First-principles data

| compound | space group | theory | cell volume per atom [Å3/atom] | expt. |
|---|---|---|---|---|
| InNaSe$_{2}$ | R$\bar{3}$m, rhombohedral | SevenNet-l3i5 (machine-learned potential) | 24.8 | volume = 23.79 Å³/atom (diffraction) |